| crystal | space group | system | measured | theory | remark | result |
|---|---|---|---|---|---|---|
| TiSi3C4 (01-15) surface | R3m | - | - | DFT-r2SCAN | may be polar | surface formation energy 2.7 J m⁻² |
| Cs3LuH6 | P-1 | - | - | DFT-HSE06 | - | volume 24 A^3/atom |
| Sr2ZrSnSi2O10 | Pna2_1 | - | - | HSE06, of the electrons alone, at long wavelengths | - | optical anisotropy Δn 0.022; refractive index 1.702 |
| Cu3AsSe2S2 | C2 | - | - | DFT-r2SCAN | - | calculated density 5.14 g cm⁻³; signed distance to the hull of all other phases (positive above) 24 meV atom⁻¹; cohesive energy per atom 3.42 eV/atom; electronic density of states at the Fermi level N(EF) 0.14 per eV per atom |
| Sm(HSeO3)(SeO3)·2H2O | P212121 | - | - | derived from HSE06, and from the study of self-trapping (r2SCAN+rVV10, with the carrier's self-interaction removed), with any spin-orbit correction | 4f levels left out | calculated band gap (including any spin-orbit correction) minus the self-trapped hole level depth 3.19 eV |
| Li5Ta24Se49 | Cm | - | - | r2SCAN+rVV10 | - | total magnetic moment per atom 0.0 μB/atom |
| L-LiTa3O8 | - | - | - | DFT-r2SCAN | - | total magnetic moment per atom 0.0 μB/atom |
| SrWO4 (strontium tungstate) | P2_1/c | - | - | DFT-r2SCAN | - | shear modulus 23 GPa; Young's modulus of elasticity 61 GPa |
| LiTaO3 (lithium tantalate) | Pnna | - | - | r2SCAN, with faces that a learned potential relaxed and DFT didn't | - | formation energy of a 5 nm nanoparticle from MLIP-relaxed slabs (no DFT relaxation) -2.824 eV/atom |
| Ba2W3S8 | P321 | - | - | r2SCAN+rVV10 | - | ΔHf -1.3 eV/atom |
| ZrN (zirconium nitride) | P6_3/mmc | - | ZrN (Fm-3m): formation enthalpy -87 kcal/mol, or -1.89 eV/atom (298 K) | DFT-PBEsol | - | ΔHf -1.9 eV/atom |
| Nb4Rh17Te4 | Amm2 | (001) surface | - | DFT-r2SCAN | - | r2SCAN E_ads(H2O, molecular) -0.30 eV |
| MoIn15Al16Sb32 | P-42m | - | - | r2SCAN+rVV10 | - | ΔHf -0.2 eV/atom |
| Pb3TiO5 | P2_1 | - | - | DFT-r2SCAN | - | calculated direct band gap 3.25 eV |
| CsK2 | Fd-3m | - | CsK2 (P63/mmc): volume 87.50 Å³/atom (diffraction) | DFT-PBEsol | - | volume 84 A^3/atom |
| CuMg2AlS4 (100) surface | Pmn2_1 | - | - | DFT-r2SCAN | - | surface formation energy 0.6 J m⁻² |
| OsSi2P4 | P1 | - | - | DFT-r2SCAN | - | total magnetic moment per atom 0.0 μB/atom |
| ZnAl2SnAs4 | I-42m | - | - | HSE06+D3 | - | total magnetic moment per atom 0.0 μB/atom |
| BiScO4 | Cmmm | - | - | DFT-r2SCAN | - | volume 13 A^3/atom |
| Ti2Co | I4/mmm | - | - | DFT-r2SCAN | - | total magnetic moment per atom 0.2 μB/atom |
| LiCuFe4O8 | P4_32_12 | element: O | - | r2SCAN+U | - | energy to create one oxygen vacancy on a crystal facet 1.25 eV |
| W2Pd | C2/m | - | - | DFT-r2SCAN | - | bulk modulus 261 GPa |
| In4SnS4 | Pa-3 | - | - | HSEsol | - | volume 26 A^3/atom |
| Lu27In7ZrN35H | P1 | - | - | DFT-r2SCAN | - | ΔHf -1.6 eV/atom |
| AcB6 | Pm-3m | interstitial H | - | DFT-r2SCAN | - | Eb of one added H atom -1.63 eV; excess volume of the cell with one added H atom over the pristine cell 3.3 Å³; difference in total cell magnetic moment (with minus without one interstitial H atom) 0.00 μ_B |
| CeTh3O8 | R-3m | - | - | DFT-r2SCAN | - | shear modulus 89 GPa; Young's modulus of elasticity 233 GPa |
| Lu5Sc2NbSn16 | P-1 | - | - | DFT-r2SCAN | - | volume 24 A^3/atom |
| Ac4Ti3O12 | P6_3 | - | - | DFT-HSE06 | - | calculated band gap Eg 4.5 eV |
| ordered RuTe0.5S1.5 | P2_1 | - | - | r2SCAN+rVV10 | - | total magnetic moment per atom 0.0 μB/atom |
| InIr3Te2S3 | P2_12_12_1 | - | - | r2SCAN+rVV10 | - | volume 19 A^3/atom |
| PmSmF6 | P321 | - | - | DFT-r2SCAN | 4f moments left out | total magnetic moment per atom 0.0 μB/atom |
| Mn4Pt12B | Im-3m | - | - | DFT-r2SCAN | - | max. atomic moment 4.19 μ_B; Js 0.89 T; Fermi-level spin polarization magnitude 1 %; energy of the lowest non-ferromagnetic order relative to the ferromagnetic state 42 meV per magnetic atom |